Computed values

formula	symmetry	system	method	result	expt.
ordered In0.25Ga0.25Al0.5N	C2/m, No. 12	at p = 7.5 GPa	DFT-HSE06	theoretical bandgap 3.59 eV	-
monoclinic hafnium oxide	-	at p = 6 GPa	DFT-PBEsol	mean atomic volume 10.9 Å³/atom	HfO2 (P21/c) at ambient pressure: volume = 11.53 Å³/atom (diffraction)
rhombohedral graphite (carbon)	-	(0001) in-plane biaxial strain of -3.6%, no out-of-plane cell relaxation	rev-vdW-DF2	total energy per atom referenced to zero strain 97.92 meV/atom; average in-plane normal stress (+ tensile, − compressive) -53.56 GPa	-
MgTiIrZn	F-43m, No. 216	-	DFT-r2SCAN	resistivity ρ at 300 K 38.5 uOhm cm	-
Pb3S2BrCl	Cm, No. 8	-	mBEEF	enthalpy of formation -0.83 eV per atom	-
SrNiCu2	R-3m	-	DFT-PBEsol	resistivity ρ at 300 K 7.6 uOhm cm	-
Ba2ZrPbO6	I4/m, No. 87	-	DFT-PBEsol	static k value 31.3	-
ZnPI	Cmcm	-	rVV10	theoretical bandgap 0.00 eV	-
calcium oxide	-	shear strain of +3.6% between the [110] and [001] directions	DFT-PBEsol	static k value 15.8	unstrained CaO (Fm-3m): static permittivity = 11.8 (283 K, at 2 MHz)
Sc3GaSe4Te2	C2	-	PET-OMAD-S (machine-learned potential)	arithmetic mean of the Voigt and Reuss shear moduli 21.06 GPa; Hill-averaged Young's modulus 53.59 GPa; frequency of the highest optical mode at Γ in the computed cell 265.2 cm⁻¹; VRH Poisson's ratio 0.273; longitudinal wave speed cL in a polycrystal 3.668 km s⁻¹; transverse acoustic velocity vT in polycrystalline form 2.051 km s⁻¹	-
RbInS2	I-4m2, No. 119	-	DFT-PBEsol	n_avg (long-wavelength limit, mean over directions) 2.231	-
2H-WSe2	P63/mmc	-2% uniaxial strain along [0001]	r2SCAN+rVV10	mean atomic volume 20.4 Å³/atom	unstrained WSe2 (P63/mmc): volume = 20.26 Å³/atom (diffraction)
Lu2C3N6	R-3c, No. 167	+0.8% [1-100] uniaxial strain	DFT-PBEsol	mean atomic volume 15.1 Å³/atom	unstrained Lu2C3N6 (R-3c): volume = 15.13 Å³/atom (293 K, diffraction)
Cd3STe2	Imm2, No. 44	-	Stillinger-Weber (force field)	mean atomic volume 30.7 Å³/atom	-
aluminum arsenide	-	-0.75% (001) biaxial strain	DFT-HSE06	theoretical bandgap 2.06 eV	unstrained AlAs (F-43m): band gap = 2.16 eV (approximate)
KRbCl2F2	Cmcm	-	r2SCAN+D4	static k value 7.5	-